Simulation summary

With MACE-MPA-0 (machine-learned potential), we obtain for TaSnS4 in Cmmm a lowest optical phonon at the zone centre (negative if imaginary) of -52.78 cm⁻¹.

With GGA-PBE, we obtain for MgZnO2 in Cm a volume of 12.3 Å³ per atom.

With MACE-MPA-0 (machine-learned potential), we obtain for Al3PAs2 in P3m1 a volume of 22.4 Å³ per atom.

With r2SCAN+rVV10, we obtain for bismuthinite (bismuth sulfide) a volume of 25.0 Å³ per atom. Measurements on it find a volume of 25.35 Å³/atom (diffraction).

Calculations on germanium nitride (Ge3N4) in P31c ((10-10) plane strained biaxially by +2%, remaining dimensions unchanged) with r²SCAN (remark: doubtful) yield a hole mass (harmonic mean over directions) of 1.432 m_e.

Calculations on CdZnSnO4 in Imma (-1.5% strain applied along the [100] axis) with GGA-PBEsol yield a longest distance from Zn to its first shell of neighbours of 2.068 Å and a mean transverse strain of 0.446 %.

With r²SCAN, we obtain for TaNSe in P21/c (-1.6% strain applied along the [010] axis) a volume of 14.6 Å³ per atom.

With MACE-MPA-0 (machine-learned potential), we obtain for TaNbP2 in Imm2 a lowest optical phonon at the zone centre (negative if imaginary) of 122.3 cm⁻¹.

With GGA-PBEsol, we obtain for SiGeO4 in Cmmm a density of 5.286 g/cm³, a mean distance to the nearest neighbour of 1.809 Å, a lattice constant a of 6.062 Å, a lattice constant b of 6.129 Å, a lattice constant c of 2.785 Å and a mean distance from the Si site to its 6 nearest neighbours of 1.799 Å.

Calculations on 1T-HfS2 in P-3m1 with PBE+D3(BJ) yield a theoretical band gap of 0.87 eV. In the lab, it shows a band gap of 1.96 eV (1T octahedral layered).

Calculations on Bi2FeAlO6 in R3 ((0001) biaxial strain, ε = +2%) with PET-OMat-S (machine-learned potential) (remark: not the ground state) yield a volume of 12.5 Å³ per atom.

Calculations on rutile vanadium dioxide in P42/mnm with LDA yield a density of states within about 0.2 eV of the Fermi level of 0.618 states/eV per atom, a spin polarisation near the Fermi level of 64.61 % and a largest spin moment on one atom of 0.759 μB.

Calculations on Nb2W2S3Se5 in P3m1 with optB86b-vdW yield a density of states within about 0.4 eV of the Fermi level of 0.371 states/eV per atom.

Calculations on Ba3SrZr2O8 in Amm2 (+3% strain along the [001] axis, no transverse cell relaxation) with r²SCAN (remark: doubtful) yield a hole mass (harmonic mean over directions) of 1.647 m_e.

Calculations on OsCoNiSi6 in Imm2 with MACE-MPA-0 (machine-learned potential) yield a lowest optical phonon at the zone centre (negative if imaginary) of 76.44 cm⁻¹.

With HSE06@PBE, we obtain for SnGe5Se2Te4 in Cm a theoretical smallest direct gap of 0.936 eV.

Calculations on ZrHf2TiS8 in C222 (+2% strain applied along the [001] axis) with PET-OMAD-S (machine-learned potential) yield an energy relative to the unstrained cell of 2.448 meV/atom and a uniaxial stress, positive in tension of 1.785 GPa.

With GGA-PBE, we obtain for In2NSb in P-4m2 a volume of 24.8 Å³ per atom.

With GGA-PBEsol, we obtain for Ag4CuNiSn2 in Pm a shortest distance from Sn to its first shell of neighbours of 2.734 Å and a longest distance from Sn to its first shell of neighbours of 3.026 Å.

With SevenNet-l3i5 (machine-learned potential), we obtain for CrMoN2 in P-3m1 a shear modulus (Hill average) of 117.2 GPa, a Young's modulus (Hill average) of 308.1 GPa, an elastic constant C11 of 385.2 GPa, an elastic constant C12 of 196.9 GPa, an elastic constant C13 of 179.7 GPa and an elastic constant C33 of 675.1 GPa.

Calculations on cubic rubidium lead bromide with MACE-MPA-0 (machine-learned potential) yield a bulk modulus of 20 GPa.

With PET-OMat-S (machine-learned potential), we obtain for SnGe2Si2 in R3m a volume of 24.7 Å³ per atom.

Calculations on Pb4As2O in I4/mmm with MACE-MPA-0 (machine-learned potential) (remark: without LO-TO splitting) yield a highest zone-center phonon frequency of 143 cm⁻¹.

Calculations on NaHgP in P63mc with PET-OMAD-S (machine-learned potential) yield a formation energy of -0.19 eV per atom.